First-principles data

According to LDA (VWN), CaZn2Ga2 (space group #129) has a density of electronic states g(E) within roughly 0.2 eV on either side of the Fermi level of 0.328 states/eV per atom.

At the DFT-r2SCAN level, Co2Al5 (space group #194) (+3% biaxial strain in the (0001) plane, other dimensions held) shows an average nearest-neighbor distance of 2.422 angstrom, a distance from cobalt to the closest atom in its first coordination shell of 2.376 angstrom and a maximum distance from Co to its first-shell neighbors of 3.016 angstrom.

According to RPBE, Si3GeN4SeO (space group #1) (P1 order with 42% unlike pairs) (remark: doubtful: it includes the strain energy of another functional's geometry) has an E_form of -0.8 eV/atom.

According to CHGNet 0.3.0 (machine-learned potential), Nb3CrN4 (space group #44) (-1.5% biaxial strain in the (010) plane) has a cell volume per atom of 10 Å^3/atom.

At the PBE+D3(BJ) level, Sn2S3Se (space group #8) (Cm order with 38% unlike pairs) shows a cell volume per atom of 23 Å^3/atom.

At the PBE+D3(BJ) level, Zn2PI (space group #156) (remark: doubtful) shows an ε(0) of 12.

According to DFT-PBEsol, Li2CdPb (space group Fm-3m) has a lattice constant a of 6.735 angstrom, a density ρ of 7.250 g/cm3 and an average nearest-neighbor distance of 2.917 angstrom. In the lab, it shows a = 6.69 Å (diffraction).

At the DFT-r2SCAN level, wurtzite CdO (space group P63mc) (remark: without LO-TO splitting) shows a top zone-centre optical mode of 439 1/cm. As measured, CdO (rocksalt, Fm-3m) has a highest zone-centre phonon of 262 cm⁻¹ (infrared measurements).

According to PET-OMat-S (machine-learned potential), Hf2V2GeSi (space group #99) has a cell volume per atom of 16 Å^3/atom.

According to DFT-PBEsol, InGa2As2Sb (space group #156) has an E_form of -0.1 eV/atom.

According to DFT-HSE06, hexagonal-diamond Ge (space group #194) (+0.8% uniaxial strain along [11-20]) has a calculated direct band gap of 0.181 eV.

According to SevenNet-l3i5 (machine-learned potential), Cs3As (space group Fm-3m) (at 2 GPa) has a B0 of 23 GPa.